Calculated properties

compound; symmetry; system; method; remark; result; measured
BrI2La; P21/m; neutral lithium interstitial, supercell size: 32 atoms; DFT-HSE06; doubtful: the run may have ended in a false, metastable or unconverged electronic or spin state; "calculated widest gap near the Fermi level 3.346 eV; net spin moment of the cell 0.000 μB; largest spin moment on one atom 0.000 μB"; -
CaRhSn2; Cmcm; (001) surface, 3.7 Å film; DFT-PBEsol; -; calculated band gap 0.00 eV; -
KMg4Sb3; P4/mmm; neutral Sb-on-Mg antisite, 32-atom cell, from the pure elements; DFT-HSE06; doubtful: it includes the strain energy of another functional's geometry; formation energy 2.33 eV; -
GeSi2O6; C2/c; -; MACE-MPA-0 (machine-learned potential); -; volume 15.0 Å³/atom; -
NiPtRhW; I-4m2; (100) surface, 5.7 Å slab; MACE-MPA-0 (machine-learned potential); -; surface energy 2.54 J/m2; -
K2CdO2; Pbcn; (010) surface, 12.3 Å film; DFT (LDA); -; calculated smallest direct gap 1.390 eV; -
CuO3V; Cm; (010) surface, 6.3 Å slab; DFT-HSE06; -; calculated smallest direct gap 0.906 eV; -
Co4IrPt; P-3m1; (10-10) surface, 9.0 Å slab; DFT-PBEsol; -; "density of states within about 0.2 eV of the Fermi level 1.186 states/eV per atom; spin polarisation near the Fermi level -48.99 %; largest spin moment on one atom 1.986 μB"; -
Ba5Cd5Zn; Amm2; -; DFT-HSE06; -; calculated band gap 0.00 eV; -
AgHgSI; Pmma; -; optB88-vdW; doubtful: it relaxed to a cell whose proportions differ from the given one's by over 8%; volume 28.3 Å³/atom; volume 29.06 Å³/atom (diffraction)
F3GaRb; P-1; -; DFT-r2SCAN; doubtful; "lattice constant b 6.668 Å; mean distance to the nearest neighbour 2.024 Å; shortest distance between two atoms 1.823 Å"; -
Au3In; Pm-3m; neutral gold self-interstitial, supercell size: 32 atoms; r2SCAN+SOC; -; density of states within about 0.4 eV of the Fermi level 0.288 states/eV per atom; -
Ag2Al2Sr; P4/nmm; -; DFT-PBEsol; -; volume 21.4 Å³/atom; -
orthorhombic dichromium boride; -; -; DFT-HSE06; -; density of states within about 0.4 eV of the Fermi level 0.475 states/eV per atom; -
NbMo4SSe9; Cm; -; DFT (LDA); -; density of states within about 0.4 eV of the Fermi level 0.358 states/eV per atom; -
O6ScY3; R-3; sulfur substitutional on oxygen (site 2 of 2), 1 in every 24 substituted; DFT-HSE06; -; "calculated widest gap near the Fermi level 5.372 eV; calculated gap between filled and empty levels 5.372 eV"; -
zirconium tungstate; P-3m1; -; HSE06+D3(BJ); doubtful: it includes the strain energy of another functional's geometry; formation energy -2.41 eV/atom; -
VPd5Au2; I4/mmm; (100) surface, 3.9 Å film; DFT-HSE06; doubtful: it includes the strain energy of another functional's geometry; surface energy 1.36 J/m2; -
Ca2InPt2; C2/c; nickel substitutional on platinum, 25% Ni doping; DFT-r2SCAN; -; density of states within about 0.4 eV of the Fermi level 0.400 states/eV per atom; -
AgAl4Co2Cu; C222; -; EAM (force field); doubtful: it relaxed to a cell whose proportions differ from the given one's by over 8%; volume 14.8 Å³/atom; -
Mg4Rh5Sc; P4/mmm; -; SevenNet-0 (machine-learned potential); without LO-TO splitting; highest zone-center phonon frequency 321 cm-1; -
Al2Hf3O12Sr3; R3; neutral hafnium on the aluminum site (site 2 of 2), supercell size: 40 atoms; HISS; doubtful: the moment doesn't fit the electron count, so bands are partly filled on this k-mesh; "calculated widest gap near the Fermi level 6.484 eV; calculated gap between filled and empty levels 0.000 eV; net spin moment of the cell 0.758 μB; largest spin moment on one atom 0.084 μB"; -
BaBF5; Pmn21; Ge substituting for B, 1 in 4; DFT-PBEsol; -; "net spin moment of the cell 1 μB; largest spin moment on one atom 0.195 μB"; -
Ag4In4Se3S5; P1; -; WC; doubtful: it includes the strain energy of another functional's geometry; formation energy -0.40 eV/atom; -